[PET-MAD-S 1.6 (machine-learned potential)] rhombohedral Bi3Ga4InP2 (space group R3m): formation energy per atom = -0.12 eV/atom
[PET-OMat-S (machine-learned potential)] hexagonal AsNiPd (space group P-62m): largest normal-mode wavenumber at the simulation cell's Brillouin-zone center = 235.8 cm^-1
[PET-OMat-S (machine-learned potential)] L10 PtV, +2% uniaxial strain along [001]: lowest zone-centre optic mode frequency (negative when imaginary) = 157.7 cm^-1
[r2SCAN+D3(BJ)] Sc6In3PN2 (space group C2/m): electronic density of states near the Fermi level (within about 0.4 eV) = 0.397 states/eV per atom, energy of mixing ΔE_mix (reference states: Sc2InN and Sc2InP, both in space group R-3m) = 31.48 meV/atom
[optB88-vdW] cubic CoNiZnZr (space group F-43m) (remark: without LO-TO splitting): highest phonon wavenumber at q = 0 (without LO–TO splitting) = 221 cm^-1
[PBEsol] gamma-Nb4N3 (space group I4/mmm): mean atomic volume = 11.7 Å³ per atom
[r2SCAN] orthorhombic Ge2N2O (space group Cmc21), +0.8% biaxial strain in the (001) plane: mean atomic volume = 14.0 Å³ per atom; vs measured: unstrained Ge2N2O (Cmc21): volume = 13.68 Å³/atom (diffraction)
[r2SCAN+rVV10] WRuCoNi (space group Pmmm), +1% biaxial strain in the (001) plane: mean atomic volume = 12.5 Å³ per atom
[BEEF-vdW] bcc tantalum: electronic density of states near the Fermi level (within about 0.2 eV) = 1.385 states/eV per atom, mean carrier speed at the Fermi energy = 5.726 10⁵ m/s, Drude ħω_p (rms average over x, y and z) = 8.607 eV, directionally averaged resistivity–mean free path product = 4.332 10⁻¹⁶ Ω m²; vs measured: plasma energy = 6.2 eV
[PBEsol] trigonal ordered In0.5Ga1.5NAs (space group P3m1): mean atomic volume = 17.6 Å³ per atom
[PBEsol] trigonal ordered Cd0.25Zn0.75S0.25Se0.75 (space group P3m1), on the lattice of MgZn3SSe3 (remark: doubtful): low-frequency dielectric constant = 10.0
[HSEsol] ScVO4 (space group P2/c), at 12 GPa: calculated smallest direct gap = 3.621 eV; vs measured: ScVO4 (I41/amd) at ambient pressure: optical gap = 3.49 eV (77 K, lowest band of the luminescence excitation spectrum)
[PBEsol] NiAs-type scandium monotelluride, -1.5% uniaxial strain along [11-20] (remark: without LO-TO splitting): highest phonon wavenumber at q = 0 (without LO–TO splitting) = 231 cm^-1
[r2SCAN50] monoclinic BaNiS4Sr2 (space group C2/c) (remark: not the ground state): calculated VBM–CBM gap = 5.44 eV
[r2SCAN] TiZr2V (space group F-43m), on the lattice of TiNb2V: calculated VBM–CBM gap = 0.00 eV
[HSE06] Zn2STe (space group R3m): lowest zone-centre optic mode frequency (negative when imaginary) = 37.76 cm^-1